DFT results

At the DFT-r2SCAN level, Y2ScTiO6 (R-3) shows a maximum local spin moment of 0.762 μB and a median ħω of optical transitions of 7.442 eV. According to DFT-PBEsol, HgZn4Te5 (R3m) has a lattice parameter a of 4.351 Å, a length of lattice vector c of 53.45 Å, a ρ_calc of 6.253 g cm⁻³ and an average distance from each atom to its closest neighbor of 2.644 Å. According to TASK, Ti3S4SeTe (P3m1) (at 8 GPa) has an electronic density of states near the Fermi level (within about 0.2 eV) of 0.270 states/eV per atom. At the HSE06+D3 level, Sb2Se2Te (R-3m) shows a lattice parameter a of 4.089 Å, a length of lattice vector c of 29.71 Å, a ρ_calc of 6.127 g cm⁻³, an average distance from each atom to its closest neighbor of 2.856 Å, a smallest first-neighbour distance of tellurium of 3.126 Å and a longest Te–neighbour distance in the first coordination sphere of 3.126 Å. Experiment gives it a = 4.12, c = 29.5 Å (hexagonal, single crystal, approximate, end of single-phase solid solution range). At the DFT-HSE06 level, Zn2Sb2O7 (C2/m) (+2.4% strain along the [001] axis, no transverse cell relaxation) shows an average electron effective mass of 0.30 m₀. At the rev-vdW-DF2 level, PtTi2Se2Te4 (P-6m2) (using the PtMo2Se2Te4 cell parameters) shows a computed E_gap of 0.0 eV. According to rigid-ion Morse (force field), triclinic CaGe2O5 (+1% equibiaxial strain in (010)) has a mean atomic volume of 12 Å³ per atom. As measured, unstrained CaGe2O5 (P-1) has a volume of 11.35 Å³/atom (diffraction). At the DFT-r2SCAN level, BaSbAs (P2_1/m) (+0.5% [001] uniaxial strain) shows a longest Sb–neighbour distance in the first coordination sphere of 2.904 Å and an average lateral strain of -0.131 %. At the OFR2 level, CaTi2O4 (Cmcm) (+1% equibiaxial strain in (001)) shows an electronic density of states near the Fermi level (within about 0.4 eV) of 0.443 states/eV per atom. At the DFT-r2SCAN level, SnGe (C2/m) (-3.6% equibiaxial strain in (010)) shows a mean atomic volume of 22 Å³ per atom. At the PET-OMat-S (machine-learned potential) level, Zr3Si5C8 (P3m1) shows a G_H of 59.91 GPa, a VRH Young's modulus of 160.4 GPa, a single-crystal elastic constant C11 of 291.6 GPa, a single-crystal elastic constant C12 of 87.85 GPa, a single-crystal elastic constant C13 of 99.61 GPa and a single-crystal elastic constant C33 of 333.7 GPa. At the DFT-PBEsol level, InGaS3 (P6_1) (-4.5% strain along the [0001] axis, no transverse cell relaxation) shows a computed E_gap of 2.1 eV. As measured, unstrained InGaS3 (P61) has a band gap of 2.73 eV (imaging spectroscopic ellipsometry). At the PBEsol+SOC level, Ba3FeSb2O6 (P-3m1) shows a net magnetic moment μ of 0.3 μ_B/atom. At the GAM level, In5P3Sb2 (Imm2) (+4.5% equibiaxial strain in (001)) shows an energy difference ΔE with respect to the unstrained lattice of 24.05 meV/atom and a mean in-plane stress σ_∥ (positive = tensile) of 2.651 GPa. At the DFT-PBEsol level, MgScNO (Pbcm) (at p = 3 GPa) shows a mean atomic volume of 12 Å³ per atom. According to DFT-PBEsol, Gd3InO (Pm-3m) has a net magnetic moment μ of 4.3 μ_B/atom. At the HSE06+D3 level, LaBr3 (R-3) shows a computed E_g^dir of 5.462 eV, a hole effective mass (harmonic mean over directions) of 1.587 m₀, a G_H of 2.57 GPa, a VRH Young's modulus of 6.93 GPa, a single-crystal elastic constant C11 of 17.11 GPa and a single-crystal elastic constant C12 of 13.01 GPa. As measured, LaBr3 (P63/m) has a band gap of 5.3 eV. According to DFT-r2SCAN, ZrSeTe (I2_12_12_1) (-0.5% [010] uniaxial strain) has a mean atomic volume of 38 Å³ per atom. According to DFT-PBEsol, CaCd2S3 (C2/m) has a hole effective mass (harmonic mean over directions) of 0.473 m₀, a G_H of 34.13 GPa, a VRH Young's modulus of 88.87 GPa, a Poisson's ratio (Voigt–Reuss–Hill average) of 0.302 and a polycrystalline longitudinal sound velocity of 4.974 km s⁻¹. At the DFT-r2SCAN level, D03 Fe3Si (-3% [111] uniaxial strain) shows a computed E_gap of 0.0 eV. Experiment gives unstrained Fe3Si (Fm-3m) a band gap of 0 eV (metallic, no gap). According to MACE-MPA-0 (machine-learned potential), Mn2P (I4/mcm) has a single-crystal elastic constant C44 of 52.20 GPa, a maximum phonon frequency at Γ (simulation cell) of 304.4 cm⁻¹, a Poisson's ratio (Voigt–Reuss–Hill average) of 0.314, a polycrystalline longitudinal sound velocity of 6.045 km s⁻¹, an aggregate shear-wave velocity V_S of 3.145 km s⁻¹ and a Debye temperature derived from elastic moduli of 472.1 K. At the DFT-PBEsol level, Mo15Sn2Se19 (R-3c) ((0001) plane strained biaxially by -3%, remaining dimensions unchanged) shows an energy difference ΔE with respect to the unstrained lattice of 15.44 meV/atom and a mean in-plane stress σ_∥ (positive = tensile) of -4.250 GPa. At the DFT-r2SCAN level, SrBa4Se4S (Immm) (remark: doubtful) shows an average electron effective mass of 0.42 m₀. At the DFT (LDA) level, Rb2In2PbSn (P4mm) (remark: doubtful) shows a R(589 nm) of 45.07 % and an imaginary part of the refractive index at 589 nm of 2.250. At the GFN1-xTB (tight binding) level, SnGe8Si3 (P3m1) shows a lowest Γ-point phonon frequency excluding acoustic modes (imaginary reported as negative) of 26.17 cm⁻¹. At the MACE-MPA-0 (machine-learned potential) level, Hf4C3N (Cmmm) shows a lowest Γ-point phonon frequency excluding acoustic modes (imaginary reported as negative) of 114.7 cm⁻¹. According to HSE06+D3, Lu2S3 (R-3m) (+1% biaxial strain in the (0001) plane) has a computed E_g^dir of 3.599 eV, a hole effective mass (harmonic mean over directions) of 0.798 m₀, an energy difference ΔE with respect to the unstrained lattice of 1.599 meV/atom and a mean in-plane stress σ_∥ (positive = tensile) of 1.212 GPa. According to MN12-SX, ScBiO4 (Cmmm) (-0.5% biaxial strain in the (010) plane) has a photon energy at which the absorption coefficient reaches 10 μm⁻¹ of 3.625 eV, a R(589 nm) of 14.16 %, an index of refraction n for 589 nm light of 2.207, an imaginary part of the refractive index at 589 nm of 0.000, an index of refraction n for 193 nm light of 2.170 and an imaginary part of the refractive index at 193 nm of 0.480. According to PBEsol+SOC, TaNbCo4 (P-3m1) has an electronic density of states near the Fermi level (within about 0.4 eV) of 1.519 states/eV per atom, a maximum local spin moment of 0.966 μB and a maximum absolute m_orb over all atomic sites of 0.078 μB. At the GW (G₀W₀@r²SCAN) level, LaSiO (R-3m) shows a photon energy at which the absorption coefficient reaches 10 μm⁻¹ of 1.957 eV, a R(589 nm) of 31.90 %, an index of refraction n for 589 nm light of 3.501, an imaginary part of the refractive index at 589 nm of 0.550, an index of refraction n for 193 nm light of 1.861 and an imaginary part of the refractive index at 193 nm of 1.580. According to DFT-HSE06, BaNiCl6 (R-3m) has a computed E_gap of 1.0 eV. At the vdW-DF-C09 level, In4N2PSb (R3m) shows an electronic density of states near the Fermi level (within about 0.2 eV) of 0.203 states/eV per atom.